the Co-Pt-Ni compound Co2PtNi (No. 47) was studied in DFT (PBEsol), where its magnetic moment equals 1.15 μB per atom.
Within DFT (r2SCAN), Li2MgCr3O8 (lithium magnesium chromium oxide) (No. 166) is found to have a magnetic moment of 0.43 μB per atom.
When unstrained ZrFe2 (Fd-3m) is measured, the saturation moment per atom is 1.153 μB (single crystal, 4.2 K, saturation magnetization). Within DFT (PBEsol), C15 ZrFe2 (No. 227) (-1.5% axial strain in the [110] direction) is found to have a magnetic moment of 0.97 μB per atom.
Within DFT (PBE), the Co-Pd-Au-Cu compound CoPd2Au2Cu (No. 6) (biaxial ε∥ = -2%, (001) plane) is found to have a magnetic moment of 0.37 μB per atom.
the Co-Fe-Ni compound Co3Fe2Ni (No. 25) was studied in DFT (r2SCAN), where its magnetic moment equals 1.92 μB per atom.
In the lab, unstrained Ni (Fm-3m) shows a saturation moment per atom of 0.606 μB (extrapolated to 0 K). fcc Ni (biaxial ε∥ = +1.6%, (111) plane) was studied in DFT (PBEsol), where its magnetic moment equals 0.64 μB per atom.
Within DFT (PBEsol), NbNiSi2 (niobium nickel silicide) (No. 119) (in the NbNiAl2 lattice) is found to have a magnetic moment of 0.00 μB per atom.
Within DFT (PBE), the Co-Ag-Pd compound Co2AgPd (No. 187) is found to have a magnetic moment of 0.97 μB per atom.
CdCl2-type NiI2 (No. 166) was studied in DFT (r2SCAN) (remark: not the ground state), where its magnetic moment equals 0.67 μB per atom.
Within SCAN, WReSe4 (tungsten rhenium selenide) (No. 187) is found to have a magnetic moment of 0.16 μB per atom.
Within DFT (PBE), CaCu5-type YNi5 (biaxial ε∥ = +3%, (0001) plane) is found to have a magnetic moment of 0.22 μB per atom.
Zr3Co3Ge2Si (No. 189) was studied in DFT (PBEsol) (remark: doubtful), where its magnetic moment equals 0.08 μB per atom.
Al5Co2MnPtNi (No. 6) was studied in TPSS, where its magnetic moment equals 0.07 μB per atom.
Within PBE+U+D3(BJ), juangodoyite (Na2CuC2O6) is found to have a magnetic moment of 0.09 μB per atom.
Experimentally, EuZn2Ge2 (I4/mmm) has a saturation moment per atom of 1.32 μB (powder, in a saturating field, 2 K, magnetization at 5.5 T). Within DFT (PBEsol), EuZn2Ge2 (europium zinc germanide) (No. 129) is found to have a magnetic moment of 1.37 μB per atom.
Within DFT (PBE), MnFeCo3Pd3 (Pmmm) (on the lattice of MnFeCo3Ni3) is found to have a magnetic moment of 0.97 μB per atom.
MnFe2Ni9 (P-3m1) (+3% biaxial strain in the (0001) plane) was studied in DFT (PBEsol), where its magnetic moment equals 1.21 μB per atom.
BaMnSb2 (I4/mmm) was studied in DFT (PBE) (remark: not the ground state), where its magnetic moment equals 1.06 μB per atom.
Heusler MnRu2Si (Fm-3m) (+1.5% biaxial strain in the (001) plane) was studied in DFT (PBEsol), where its magnetic moment equals 0.75 μB per atom.
Within DFT (PBEsol), CoCdCr4O8 (cobalt cadmium chromium oxide) (No. 216) (remark: not the ground state) is found to have a magnetic moment of 1.07 μB per atom.
Cr2Mn2O7 (chromium manganese oxide) (No. 43) was studied in DFT (r2SCAN), where its magnetic moment equals 1.09 μB per atom.
Within DFT-LDA, VCl2 (vanadium chloride) (No. 12) (ε_biax = -3% in the (001) plane, all other strains zero) is found to have a magnetic moment of 0.00 μB per atom.
Experimentally, PdCo (alloy, Fm-3m) has a saturation moment per atom of 1.165 μB (magnetic induction). the Pd-Co compound PdCo (No. 164) was studied in DFT (PBE), where its magnetic moment equals 1.06 μB per atom.
Within DFT (PBE), SrBaRhO4 (strontium barium rhodium oxide) (No. 107) (remark: doubtful) is found to have a magnetic moment of 0.00 μB per atom.
Ti3InO6 (titanium indium oxide) (No. 146) was studied in WC, where its magnetic moment equals 0.27 μB per atom.
Measurements on Co (P63/mmc) at ambient pressure find a saturation moment per atom of 1.72 μB (bulk). alpha-Co (No. 194) (pressurized to 20 GPa) was studied in DFT-LDA, where its magnetic moment equals 1.48 μB per atom.
Within DFT (PBE), the Mn-Zn compound MnZn (No. 221) (biaxial ε∥ = +1%, (110) plane) is found to have a magnetic moment of 1.40 μB per atom.
Within DFT (PBE), L12 Fe3Pd (pressurized to 3 GPa) is found to have a magnetic moment of 2.11 μB per atom.
YMn6NiO12 (yttrium manganese nickel oxide) (No. 12) was studied in DFT (r2SCAN), where its magnetic moment equals 1.25 μB per atom.
CaMn2Sb2 (calcium manganese antimonide) (No. 164) was studied in hybrid DFT (HSE06), where its magnetic moment equals 0.00 μB per atom.
Within DFT (PBE), Sr2RuSnO6 (C2/m) (+1% biaxial strain in the (100) plane) is found to have a magnetic moment of 0.20 μB per atom.
CaLuMn2O6 (calcium lutetium manganese oxide) (No. 26) was studied in DFT (r2SCAN), where its magnetic moment equals 0.70 μB per atom.